First-principles data

- Sc₂Se₂S [C2/m]: r²SCAN average volume per atom 23.1 Å³ per atom
- CdBeTe₂ [I4̄2d]: HSE average volume per atom 28.0 Å³ per atom
- PrRu₂Al₁₀ [Cmcm]: r²SCAN average volume per atom 16.4 Å³ per atom
- Sb₃O₄F [Pc], treated as non-magnetic: r²SCAN average volume per atom 16.8 Å³ per atom
- NaZn₂InTe₄ [I4̄]: HSE average volume per atom 33.1 Å³ per atom
- divanadium nitride [Pnnm]: r²SCAN average volume per atom 10.3 Å³ per atom
- CaGeN2 [I-42d]: rev-vdW-DF2 average volume per atom 13.2 Å³ per atom
- Tl₂Cu₂SnS₄ [Ibam]: r2SCANh average volume per atom 23.0 Å³ per atom [experiment: volume = 22.58 Å³/atom (175 K, diffraction)]
- CoTeO₄ [P2₁/c]: r²SCAN average volume per atom 11.1 Å³ per atom
- GdCdSn [P6₃/mmc]: r²SCAN average volume per atom 26.1 Å³ per atom
- AgZnInTe₃ [Cm]: r2SCAN+rVV10 average volume per atom 31.6 Å³ per atom
- Ba₂Cu₂ZrSe₅ [C2/m]: HSE average volume per atom 25.3 Å³ per atom
- PdBi [P6₃/mmc]: r²SCAN average volume per atom 22.6 Å³ per atom [experiment: volume = 22.04 Å³/atom (diffraction)]
- BiSc3Te2 [Immm]: r2SCAN+rVV10 average volume per atom 25.7 Å³ per atom
- Ba₂Cd₁₇ [R3̄m]: r²SCAN average volume per atom 24.2 Å³ per atom
- Li₄VO₄F [P2₁]: r²SCAN average volume per atom 10.4 Å³ per atom